Calculated properties

With r²SCAN, we obtain for Y-124 (Ba₂Cu₄O₈Y) a phonon band center of 281 cm⁻¹, a first-moment Debye temperature of 539 K, a maximum phonon gap width Δω_max of 12 cm⁻¹, a zero-point energy (ZPE) of 52.3 meV/atom and a cV(298 K) of 0.420 J g⁻¹ K⁻¹. In experiments on it, the Debye temperature is 350 K (calorimetric, low-temperature specific heat).
With r²SCAN+rVV10, we obtain for HfMn₂Se₆ (C2/m, monoclinic) a phonon band center of 157 cm⁻¹, a first-moment Debye temperature of 302 K, a maximum phonon gap width Δω_max of 0 cm⁻¹, a zero-point energy (ZPE) of 29.3 meV/atom and a cV(298 K) of 0.279 J g⁻¹ K⁻¹.
Calculations on K4Na2SbAs (P-6m2) with r²SCAN+rVV10 yield an average K vibrational frequency ωav of 101 cm⁻¹, an average Na vibrational frequency ωav of 137 cm⁻¹, an average Sb vibrational frequency ωav of 80 cm⁻¹ and an average As vibrational frequency ωav of 92 cm⁻¹.
Calculations on Mg15ZnO16 (P4/mmm) with r²SCAN yield an average Mg vibrational frequency ωav of 351 cm⁻¹, an average Zn vibrational frequency ωav of 185 cm⁻¹ and an average O vibrational frequency ωav of 446 cm⁻¹.
Calculations on As₂IrSi₃ (P1, triclinic) with r²SCAN yield an average Ir vibrational frequency ωav of 138 cm⁻¹, an average Si vibrational frequency ωav of 344 cm⁻¹ and an average As vibrational frequency ωav of 199 cm⁻¹.
Calculations on O₈TlV₃ (P2₁/m, monoclinic) with r²SCAN yield an average Tl vibrational frequency ωav of 37 cm⁻¹, an average V vibrational frequency ωav of 363 cm⁻¹ and an average O vibrational frequency ωav of 444 cm⁻¹.
With r²SCAN, we obtain for Al₂BaP₂ (P2₁/c, monoclinic) an average Ba vibrational frequency ωav of 79 cm⁻¹, an average Al vibrational frequency ωav of 277 cm⁻¹ and an average P vibrational frequency ωav of 253 cm⁻¹.
Calculations on Sr2CaAlO4F (Fmmm) with r²SCAN yield an average Sr vibrational frequency ωav of 145 cm⁻¹, an average Ca vibrational frequency ωav of 214 cm⁻¹, an average Al vibrational frequency ωav of 491 cm⁻¹, an average O vibrational frequency ωav of 389 cm⁻¹ and an average F vibrational frequency ωav of 257 cm⁻¹.
Calculations on B2 RhZn with r²SCAN yield an average Rh vibrational frequency ωav of 151 cm⁻¹ and an average Zn vibrational frequency ωav of 187 cm⁻¹.
Calculations on Gd₂O₄Sr (Fd3̄m, cubic) with r²SCAN yield an average Sr vibrational frequency ωav of 143 cm⁻¹, an average Gd vibrational frequency ωav of 138 cm⁻¹ and an average O vibrational frequency ωav of 364 cm⁻¹.
Calculations on CoO₁₂Ru₂Sr₆ (C2/m, monoclinic) with r²SCAN+U yield an average Sr vibrational frequency ωav of 134 cm⁻¹, an average Co vibrational frequency ωav of 233 cm⁻¹, an average Ru vibrational frequency ωav of 273 cm⁻¹ and an average O vibrational frequency ωav of 380 cm⁻¹.
With r²SCAN, we obtain for Na₅O₆U (C2/m, monoclinic) a phonon band center of 270 cm⁻¹, a first-moment Debye temperature of 518 K, a maximum phonon gap width Δω_max of 20 cm⁻¹, a zero-point energy (ZPE) of 50.3 meV/atom and a cV(298 K) of 0.569 J g⁻¹ K⁻¹.
With r²SCAN+U, we obtain for AsClCo₂O₄ (P2₁/m, monoclinic) an average Co vibrational frequency ωav of 194 cm⁻¹, an average As vibrational frequency ωav of 332 cm⁻¹, an average O vibrational frequency ωav of 459 cm⁻¹ and an average Cl vibrational frequency ωav of 193 cm⁻¹.
With r²SCAN, we obtain for LaPdAs (P63/mmc) a phonon band center of 118 cm⁻¹, a first-moment Debye temperature of 227 K, a maximum phonon gap width Δω_max of 26 cm⁻¹, a zero-point energy (ZPE) of 22.0 meV/atom and a cV(298 K) of 0.226 J g⁻¹ K⁻¹.
Calculations on Zr5Ga2C3 (R-3m) with r²SCAN yield an average Zr vibrational frequency ωav of 203 cm⁻¹, an average Ga vibrational frequency ωav of 113 cm⁻¹ and an average C vibrational frequency ωav of 538 cm⁻¹.
Calculations on BrInTe (P2₁/c, monoclinic) with r²SCAN+rVV10 yield an average In vibrational frequency ωav of 118 cm⁻¹, an average Te vibrational frequency ωav of 108 cm⁻¹ and an average Br vibrational frequency ωav of 87 cm⁻¹.